HSE06 hybrid DFT predicts that HfNiP in P-6m2 (-2.4% biaxial strain in the (0001) plane) has a theoretical band gap of 0.00 eV.
r2SCAN meta-GGA gives ScAuGe in P6_3mc a mean atomic volume of 18.7 Å3/atom. In experiments on ScAuGe (P63mc), the volume is 18.34 Å³/atom (diffraction).
DFT (PBEsol) gives Al2Ga2SbAs3 in Pmm2 a theoretical band gap of 0.46 eV.
v2-sregTM predicts that CoCuIn3 in P3m1 (+3% biaxial strain in the (11-20) plane, other dimensions held) has a mean density of states in a window of roughly ±0.2 eV centred on EF of 0.410 states/eV per atom.
DFT-LDA gives MgLa2 in I4/mmm a heat of formation of -0.03 eV/atom.
HSEsol gives fcc elemental silver (+3% biaxial strain in (111), no Poisson relaxation) a theoretical band gap of 0.00 eV. When unstrained Ag (Fm-3m) is measured, the band gap is 0 eV (a metal, no gap).
r2SCAN meta-GGA gives Bi2O2Se (bismuth oxyselenide) in I4/mmm (+3% biaxial strain in (100), no Poisson relaxation) a total energy per atom referenced to zero strain of 18.70 meV/atom and an average in-plane stress (tensile positive) of 5.006 GPa.
PET-MAD-S 1.6 (machine-learned potential) predicts that Ag2LaPtGa in I4mm has a heat of formation of -0.60 eV/atom.
r2SCAN meta-GGA predicts that NaLa2TaS2O4 in P1 has a D_calc of 5.574 g cm⁻³, a ⟨dNN⟩ of 2.194 Å, a cell parameter a of 5.940 Å, a lattice parameter b of 6.202 Å, a c of 6.214 Å and an average nearest-neighbor distance for oxygen atoms of 1.977 Å.
r2SCAN meta-GGA predicts that Cs2ThAu2Te4 in C2/m has a Debye temperature from elastic wave velocities of 110.9 K.
WC predicts that WRu2Si in P4/mmm (remark: doubtful: it includes the strain energy of another functional's geometry) has a heat of formation of -0.38 eV/atom.
MACE-MPA-0 (machine-learned potential) gives AuNiSb in F-43m (remark: without LO-TO splitting) a highest phonon wavenumber at q = 0 (without LO–TO splitting) of 163 cm^-1.